Within GGA-PBEsol, ZrIn2Ga (P4/mmm) is found to have a lowest zone-centre optic mode frequency (negative when imaginary) of 91.14 cm-1, a phonon-limited basal-plane resistivity at 300 K of 16.23 micro-ohm cm, a 300 K lattice-scattering resistivity along c of 23.04 micro-ohm cm, a λep of 0.473 and an average distance an electron travels between collisions at 300 K of 8.879 nm.
CaInAlCl₄F₂ (C2, no. 5) was studied in r2SCAN+rVV10, where its ΔE_mix vs. P312 CaInAlF₆ and P312 CaInAlCl₆ equals -24.28 meV/atom.
Within GGA-PBEsol, TeO₃ (tellurium trioxide) (R3̄c, no. 167) (+1.6% biaxial strain in the (10-10) plane, other dimensions held) is found to have an energy difference ΔE with respect to the unstrained lattice of 5.619 meV/atom and a half-trace of the in-plane stress tensor (compression negative) of 4.663 GPa.
LaTeF (P6₃/mmc, no. 194) was studied in r2SCAN meta-GGA, where its lowest zone-centre optic mode frequency (negative when imaginary) equals 74.75 cm-1, its κl,avg (300 K) equals 4.785 W m⁻¹ K⁻¹, its lattice thermal conductivity perpendicular to the c axis at 300 K equals 4.396 W m⁻¹ K⁻¹, its c-axis component of the lattice thermal conductivity tensor at 300 K equals 5.564 W m⁻¹ K⁻¹ and its average κL at 300 K (isotopically pure) equals 4.904 W m⁻¹ K⁻¹.
Within HSE06+D3(BJ), InAlTeS₂ (Cm, no. 8) (remark: doubtful) is found to have an electron effective mass m* of 0.50 m₀.
Y₂CuIn (P4/mmm, no. 123) was studied in GGA-PBEsol, where its electronic density of states near the Fermi level (within about 0.2 eV) equals 0.848 states/eV per atom, its Voigt–Reuss–Hill shear modulus equals 33.74 GPa, its E_VRH equals 87.24 GPa, its single-crystal elastic constant C11 equals 103.6 GPa, its single-crystal elastic constant C12 equals 46.36 GPa and its single-crystal elastic constant C13 equals 57.52 GPa.
Within PET-OMAD-S (machine-learned potential), Ca₂BiI (R3̄m, no. 166) is found to have a volume of 34 A^3/atom.
Within HSE06 hybrid DFT, Ba₂ZrTiO₆ (Fm3̄m, no. 225) (+1.5% uniaxial strain along [111]) is found to have a calculated smallest direct gap of 3.803 eV.
Within MACE-MPA-0 (machine-learned potential), Ni₃Au₃Ag₂ (Fmm2, no. 42) is found to have a volume of 15 A^3/atom.
Within rev-vdW-DF2, HfO₂ (hafnium oxide) (P3̄m1, no. 164) (remark: without LO-TO splitting) is found to have a highest optical phonon frequency at Γ of 555 cm-1. Measurements on HfO2 (P21/c) find a highest zone-centre phonon of 773 cm⁻¹ (Raman scattering).
InAl3N4 (Pm) (-1% biaxial strain in the (010) plane) was studied in r2SCAN meta-GGA, where its calculated bandgap energy equals 2.8 eV.
FeNiSi₂ (P4/mmm, no. 123) was studied in HSE06 hybrid DFT, where its magnetization M equals 0.4 μ_B/atom.
TlMgInI2Br4 (C2) (on the lattice of TlCdInI2Br4) was studied in DD-PBE0+SOC, where its calculated smallest direct gap equals 3.687 eV.
Within AM05, rock-salt ZrN (Fm-3m) (-2.4% biaxial strain in the (111) plane, other dimensions held) is found to have an electronic density of states near the Fermi level (within about 0.2 eV) of 0.305 states/eV per atom, an average vF of 10.62 10⁵ m/s, an energy difference ΔE with respect to the unstrained lattice of 27.63 meV/atom and a half-trace of the in-plane stress tensor (compression negative) of -16.27 GPa.
Within SevenNet-l3i5 (machine-learned potential), InAl₃P₃As (Pmm2, no. 25) (+1.5% biaxial strain in the (001) plane) is found to have an energy difference ΔE with respect to the unstrained lattice of 3.202 meV/atom and a half-trace of the in-plane stress tensor (compression negative) of 1.492 GPa.
Ta₃In (P4/mmm, no. 123) (+2.4% biaxial strain in the (100) plane, other dimensions held) was studied in rev-vdW-DF2 (remark: without LO-TO splitting), where its highest optical phonon frequency at Γ equals 168 cm-1.
Within r2SCAN meta-GGA, Hf₃Ni₂Cu (P4/mmm, no. 123) is found to have an electronic density of states near the Fermi level (within about 0.2 eV) of 0.943 states/eV per atom.
Within DFT-LDA, InAl₃Se₄ (P6₃mc, no. 186) (at 4.5 GPa) is found to have a volume of 23 A^3/atom.
Within HSE06 hybrid DFT, Cd₂Ge₂AsP₃ (C2, no. 5) (remark: without LO-TO splitting) is found to have a highest optical phonon frequency at Γ of 385 cm-1.
AgNiZn₂ (P4/mmm, no. 123) (on the lattice of RhNiZn2) was studied in r2SCAN meta-GGA, where its calculated bandgap energy equals 0.0 eV.
Within PBEsol+D3, Al (Fm-3m) (-2.4% uniaxial strain along [111]) is found to have an electronic density of states near the Fermi level (within about 0.2 eV) of 0.374 states/eV per atom, an average vF of 14.86 10⁵ m/s, a directionally averaged bare plasma frequency of 12.40 eV, a bare in-plane plasma frequency ωp,ab of 12.56 eV, a free-carrier plasma energy in the c direction of 12.07 eV and a ρ0λ averaged over transport directions of 5.041 10⁻¹⁶ Ω m². In experiments on unstrained Al (Fm-3m), the plasma energy is 12.3 eV (Drude fit to optical data), the plasma energy is 14.9 eV and the product of resistivity and mean free path is 7.6 10⁻¹⁶ Ω m² (single crystal, by Fuchs' model, residual resistivity against thickness). In experiments on unstrained Al (fcc, Fm-3m), the plasma energy is 14.75 eV (optical).
Within DFT-LDA, LiZn₂GaAl (F222, no. 22) is found to have a volume of 17 A^3/atom.
Sr₅Se₄Te (Immm, no. 71) was studied in r2SCAN0, where its calculated smallest direct gap equals 3.904 eV.
Within HSE06 hybrid DFT, Ca3CoC4 (C2/m) is found to have a bulk modulus of 71 GPa.